Calculated properties

SCAN predicts that RbCuO (I4/mmm, No. 139) (started as I-4m2) (remark: doubtful: it includes the strain energy of another functional's geometry) has a formation energy per atom of -1.10 eV/atom. PET-MAD-S 1.6 (machine-learned potential) gives NbSiC2 (P63mc) (remark: without LO-TO splitting) a highest optical phonon frequency at Γ of 773 cm^-1. PW91 gives B11 TiAg (+1.5% biaxial strain in the (001) plane) an electronic density of states near the Fermi level (within about 0.2 eV) of 0.445 states/eV per atom, an E<sub>strain</sub> of 3.139 meV per atom and a mean in-plane stress σ<sub>∥</sub> (positive = tensile) of 1.734 GPa. PET-OMat-S (machine-learned potential) predicts that PbCu2 (I4/mmm) has an elastic stiffness coefficient c<sub>44</sub> of 6.24 GPa, a Hill-averaged Poisson ratio of 0.417, a longitudinal wave velocity of the polycrystalline aggregate of 2.966 km/s, a speed of sound (shear waves, polycrystal) of 1.121 km/s and a Debye temperature Θ<sub>D</sub> from the average sound velocity of 144.9 K. SCAN predicts that Sr<sub>2</sub>TiMnO<sub>6</sub> (P4/mmm, No. 123) (+0.8% biaxial strain in the (001) plane) (remark: not the ground state) has a largest on-site spin moment of 2.620 μB. PBEsol predicts that diniobium pentoxide (Pbam, No. 55) has a calculated minimum direct band gap of 2.553 eV. In experiments on Nb2O5 (orthorhombic, Pbam), the band gap is 3.5 eV. PBEsol gives VRuSi (P31m, No. 157) a formation energy per atom of -0.50 eV/atom. PET-OMat-S (machine-learned potential) predicts that In<sub>2</sub>Ga<sub>2</sub>P<sub>3</sub>As (R3m, No. 160) (+1% uniaxial strain along [0001]) has an E<sub>strain</sub> of 0.875 meV per atom and a uniaxial stress (tension positive) of 1.129 GPa. PBE gives MnFe2Ni9 (P4/mmm) (-1% biaxial strain in the (001) plane) an electronic density of states near the Fermi level (within about 0.4 eV) of 0.812 states/eV per atom, a spin polarization around the Fermi energy of -33.70 % and a largest on-site spin moment of 3.152 μB. PET-OMat-S (machine-learned potential) predicts that TiGe2 (Cmcm) has a formation energy per atom of -0.41 eV/atom. LAK gives PdAu (Imma) (remark: doubtful: it includes the strain energy of another functional's geometry) an energy relative to the R-3m ordering of -9.802 meV per atom. PBE predicts that Li<sub>2</sub>Pd<sub>4</sub>BiAsO<sub>8</sub> (P4mm, No. 99) has a formation energy per atom of -0.99 eV/atom. AM05+U predicts that Sr2SnTiO6 (P4/mmm) has a calculated minimum direct band gap of 2.901 eV. optB88-vdW gives TaVW<sub>2</sub> (Pmmm, No. 47) an electronic density of states near the Fermi level (within about 0.2 eV) of 0.914 states/eV per atom and a Fermi velocity averaged over the Fermi surface of 4.957 10⁵ m/s. PBE gives MnFeNi<sub>6</sub> (P4/mmm, No. 123) a net magnetization of 1.21 μB per atom. PBEsol predicts that Si<sub>4</sub>C<sub>3</sub>Ge (Cm, No. 8) (remark: doubtful: it includes the strain energy of another functional's geometry) has a formation energy per atom of 0.51 eV/atom. PBEsol predicts that PtInSn (F-43m, No. 216) (+3.6% uniaxial strain along [001]) has a calculated VBM–CBM gap of 0.00 eV. PW91 gives MoRe (Cmm2, No. 35) (remark: doubtful: it includes the strain energy of another functional's geometry) a formation energy per atom of 0.12 eV/atom. optB88-vdW predicts that ScInO3 (R3c) (-4.5% biaxial strain in the (0001) plane) has a calculated minimum direct band gap of 2.897 eV. PBEsol gives tetragonal Ta2NbWRu4 (P4mm, no. 99) (P = 2 GPa) an electronic density of states near the Fermi level (within about 0.2 eV) of 0.940 states/eV per atom. r2SCAN+D4 gives demicheleite-(Br) (BiSBr) (Pnma) (+1% biaxial strain in the (010) plane) a CBM effective mass of 0.42 mₑ. SevenNet-l3i5 (machine-learned potential) gives CaHf<sub>2</sub>O<sub>5</sub> (Cmcm, No. 63) a modulus of rigidity (Hill average) of 54.50 GPa, a Young's modulus E in the Hill approximation of 145.4 GPa, a Hill-averaged Poisson ratio of 0.334, a longitudinal wave velocity of the polycrystalline aggregate of 5.695 km/s, a speed of sound (shear waves, polycrystal) of 2.846 km/s and a Debye temperature Θ<sub>D</sub> from the average sound velocity of 387.9 K. HSE06 gives In3GaAl4O12 (R3) (at 5 GPa) a calculated VBM–CBM gap of 4.61 eV. rigid-ion Morse (force field) gives BaSr<sub>2</sub>Ti<sub>3</sub>O<sub>9</sub> (P-3m1, No. 164) (+1.5% biaxial strain in the (0001) plane) a V/N of 12.6 A^3/atom. PBEsol predicts that TiSiC<sub>2</sub> (P3m1, No. 156) (remark: doubtful) has a hole eff. mass (directional harmonic avg.) of 1.966 mₑ. PBEsol predicts that a 2D slab of TiSSe has a formation energy per atom of -1.11 eV/atom. PET-OMAD-S (machine-learned potential) gives body-centered tetragonal indium metal (remark: doubtful) a V/N of 25.6 A^3/atom. Experimentally, it has a volume of 26.14 Å³/atom (diffraction). r2SCAN gives RuNbO<sub>4</sub> (Cmmm, No. 65) an electronic density of states near the Fermi level (within about 0.2 eV) of 0.376 states/eV per atom, a spin polarization around the Fermi energy of -68.85 % and a largest on-site spin moment of 1.015 μB. PBEsol predicts that tantalum(IV) chloride (P4/mcc, No. 124) has a V/N of 30.8 A^3/atom. In experiments on TaCl4 (C2/m), the volume is 24.57 Å³/atom (diffraction). SevenNet-0 (machine-learned potential) gives ordered Ga<sub>0.8</sub>Al<sub>0.2</sub>P (Cm, No. 8) (+2% biaxial strain in the (001) plane) a V/N of 21.3 A^3/atom. PET-OMat-S (machine-learned potential) gives Be<sub>2</sub>Cd<sub>3</sub>S<sub>4</sub>Te (I-4m2, No. 119) a B<sub>0</sub> of 61 GPa. PBE+D3(BJ) predicts that TaWS<sub>4</sub> (P-6m2, No. 187) (+0.5% biaxial strain in the (0001) plane) has an electronic density of states near the Fermi level (within about 0.2 eV) of 0.390 states/eV per atom.